First-principles data

compound, space group, theory, bulk modulus K [GPa], measured
Mg3ZnS4, Pmn21, r²SCAN, 64, -
orthorhombic Sc2Ba2O5, Ima2, r2SCAN+rVV10, 111, -
monoclinic ordered Bi2Te0.5S2.5, P21/m, r2SCAN+rVV10, 27, -
trigonal CaSb4Te7, P-3m1, r2SCAN+rVV10, 32, -
trigonal InRu15B24, P3m1, r²SCAN, 295, -
Pb15Zr16ReO48, Cm, r²SCAN, 110, -
monoclinic Lu2Te4O11, C2/c, r²SCAN, 66, -
tetragonal TaZr5Si4, P4/m, r²SCAN, 150, -
tetragonal Ag4Mg2Sr, I4/mmm, r2SCAN+rVV10, 61, -
tetragonal PdSi, P4/nmm, r²SCAN, 165, -
monoclinic K2Co3V2O10H2, C2/m, r2SCAN+U, 70, -
trigonal TiGe2O6, P-31m, r²SCAN, 249, -
monoclinic Bi5Sc6Te, C2/m, GGA-PBEsol, 66, -
cubic BaTiO3, Pm-3m, r2SCAN+rVV10, 186, bulk modulus 200 GPa (cubic perovskite)
rhombohedral Hf3Sc5N8, R-3m, r²SCAN, 237, -
CoB12S11O54, P1, r2SCAN+rVV10, 41, -
hexagonal AgCaP, P63/mmc, r²SCAN, 68, -
hexagonal CdK6O4, P63mc, r2SCAN+rVV10, 42, -
monoclinic BaCo3P4O14, P21/c, r2SCAN+U, 92, -
tetragonal PtRh23Nb8, P4/mmm, r²SCAN, 275, -
trigonal Mg2SrAs2, P-3m1, r²SCAN, 52, -
orthorhombic AlSiCN, Pmc21, r2SCAN+rVV10, 218, -
monoclinic GaRh15Mn16Si16, Cm, r²SCAN, 147, -
Sr2FeO4, I4/mmm, r²SCAN, 125, -
tetragonal Pd3FeLi2, P4/mmm, r²SCAN, 103, -
Ag2BeGeSe4, I-42m, r2SCAN+rVV10, 62, -
triclinic MoCd7Hg8Te8Se8, P1, r2SCAN+rVV10, 43, -
monoclinic AlCu2Se3, Cc, r2SCAN+rVV10, 75, -
TiTaSb, I4/mmm, r²SCAN, 120, -
tetragonal GaPdZr4, P4/mcc, r²SCAN, 121, -
hexagonal AlTi3, P63/mmc, r²SCAN, 121, bulk modulus 113 GPa
Cs8Cu16V7MoSe32, P1, r2SCAN+rVV10, 23, -